Simulation summary

| Formula | Symmetry | System | measured | Theory | Result |
|---|---|---|---|---|---|
| M-type LuTaO4 | C2/c | (001) plane strained biaxially by -1.6% | - | r²SCAN50+SOC | calculated smallest valence-to-conduction band gap at the same k-point 9.187 eV |
| rhombohedral CsPbBr3 | R-3c | (0001) plane strained biaxially by -3% | - | ωB97X | calculated smallest valence-to-conduction band gap at the same k-point 6.527 eV; strain energy per atom 7.214 meV per atom; mean in-plane stress σ_∥ (positive = tensile) -0.895 GPa |
| 3R β-CuCNS | - | uniaxial strain ε = -1% along [11-20] | CuCNS (rhombohedral beta-CuCNS, R3m): smallest direct gap 3.84 eV (film, UV-vis absorption) | r2SCAN | calculated smallest valence-to-conduction band gap at the same k-point 2.821 eV |
| orthorhombic Rb2NbSeI2Br3 | Fmm2 | - | - | LDA | calculated smallest valence-to-conduction band gap at the same k-point 0.553 eV |
| LuAlNb2O8 | Cm | - | - | PBEsol | calculated smallest valence-to-conduction band gap at the same k-point 3.362 eV |
| tetragonal ordered Mg0.5Zn0.5Te | P-4m2 | (001) plane strained biaxially by -0.75% | - | DD-RSH-CAM | calculated smallest valence-to-conduction band gap at the same k-point 3.021 eV |
| AlVO4 | F-43m | +2% biaxial strain in the (001) plane | - | r²SCAN-L | calculated smallest valence-to-conduction band gap at the same k-point 3.454 eV |
| tetragonal BNbO4 | I41/amd | - | - | DSH | calculated smallest valence-to-conduction band gap at the same k-point 4.975 eV |
| tetragonal ordered In0.2Al0.8P | I-4 | - | - | TPSS | calculated smallest valence-to-conduction band gap at the same k-point 2.150 eV |
| orthorhombic SrMgSe4 | I222 | - | - | r2SCAN | calculated smallest valence-to-conduction band gap at the same k-point 2.079 eV |
| tetragonal Be2SnSiAs4 | I-4 | +1.6% equibiaxial strain in (110), other strain components zero | - | r2SCAN | calculated smallest valence-to-conduction band gap at the same k-point 1.336 eV |
| cubic TaRuSb | F-43m | uniaxial strain ε = +2.4% along [001] | - | HSE06 | calculated smallest valence-to-conduction band gap at the same k-point 2.588 eV |